| Formula | Space group | System | Theory | Remark | Highest zone-center phonon [cm-1] | measured |
|---|---|---|---|---|---|---|
| ZnPt<sub>5</sub>Se | P4/mmm, tetragonal | - | HSE06 | without LO-TO splitting | 206 | - |
| Ga<sub>3</sub>InP<sub>2</sub>Sb<sub>2</sub> | C2, monoclinic | - | r2SCAN | without LO-TO splitting | 350 | - |
| MnV<sub>2</sub> | I4/mmm, tetragonal | - | HSE06 | without LO-TO splitting | 401 | - |
| Sr<sub>2</sub>TeCl<sub>2</sub> | P-3m1, trigonal | - | WC | without LO-TO splitting | 180 | - |
| Ba2AuCu | R3m | +2.4% uniaxial strain along [1-100], other dimensions held | PET-OMAD-S (machine-learned potential) | without LO-TO splitting | 137 | - |
| Ag<sub>3</sub>Pt | Pm-3m, cubic | P = 2 GPa | EAM (force field) | without LO-TO splitting | 198 | - |
| ScGe | Cmcm, orthorhombic | biaxially strained by +1.6% in the (001) plane | LDA | without LO-TO splitting | 268 | - |
| Ga3AlP2As2 | Cmm2 | - | PBEsol | without LO-TO splitting | 416 | - |
| SnIn<sub>5</sub>Sb<sub>3</sub>Te | P1, triclinic | uniaxial [010] strain of -1.2% | r2SCAN | without LO-TO splitting | 190 | - |
| lithium niobite (NbLiO<sub>2</sub>) | - | biaxially strained by -2% in the (10-10) plane | r2SCAN | without LO-TO splitting | 733 | - |
| Zr2SiPTe2 | P-4m2 | - | r2SCAN+D3(BJ) | without LO-TO splitting | 374 | - |
| SnZr<sub>2</sub>GeO<sub>8</sub> | Cmmm, orthorhombic | - | r2SCAN | without LO-TO splitting | 787 | - |
| NbHfCN | Pmma, orthorhombic | - | PBEsol | without LO-TO splitting | 746 | - |
| delafossite CoPtO<sub>2</sub> | - | - | r2SCAN | without LO-TO splitting | 731 | highest zone-centre phonon 728 cm⁻¹ (delafossite, A1g, highest of Raman-active modes only, Raman scattering) |
| KLi2F3 | Immm | +0.8% biaxial strain in the (010) plane | HISS | without LO-TO splitting | 470 | - |
| RuCuAl | P4/nmm | - | SevenNet-0 (machine-learned potential) | without LO-TO splitting | 341 | - |
| ordered Mg<sub>3</sub>In<sub>0.5</sub>Al<sub>0.5</sub> | Amm2, orthorhombic | - | HSE06 | without LO-TO splitting | 262 | - |
| InB<sub>4</sub>P<sub>3</sub>As<sub>2</sub> | I-4m2, tetragonal | - | GFN1-xTB (tight binding) | without LO-TO splitting | 759 | - |
| InGa3N3As | Cm | +2% biaxial strain in the (010) plane | PBEsol | without LO-TO splitting | 570 | - |
| Ga<sub>2</sub>YLa | P4/mmm, tetragonal | - | PBEsol | without LO-TO splitting | 153 | - |
| LuAt<sub>3</sub> | Cmcm, orthorhombic | - | PET-MAD-S 1.6+D3(BJ) (machine-learned potential) | without LO-TO splitting | 131 | - |
| Ga<sub>3</sub>SbN<sub>3</sub>As | P3m1, trigonal | - | r2SCAN | without LO-TO splitting | 724 | - |
| wurtzite ZnTe | P63mc | +1% biaxial strain in the (11-20) plane | r2SCAN | without LO-TO splitting | 175 | unstrained ZnTe (zinc blende, F-43m): highest zone-centre phonon 177 cm⁻¹ (single crystal, 300 K, off-resonance Raman) |
| CsSrBiBr6 | P312 | - | PET-OMAD-S (machine-learned potential) | without LO-TO splitting | 159 | - |